Simulation summary

Br$_{2}$Cs (C2/m) / DFT (PBEsol) / atomic volume 44.6 A^3/atom
F$_{6}$FeLa (Fm$\bar{3}$m), +0.8% biaxial strain parallel to (110) / HSE06 hybrid DFT / atomic volume 19.6 A^3/atom
Mg2SiO4 (Fd-3m), +3% uniaxial strain along [111] / DFT-LDA / atomic volume 9.3 A^3/atom; vs measured: unstrained Mg2SiO4 (Fd-3m): volume 9.36 Å³/atom (diffraction)
K2Na2Cu4TeSe3 (Cm) / r2SCAN meta-GGA / atomic volume 23.0 A^3/atom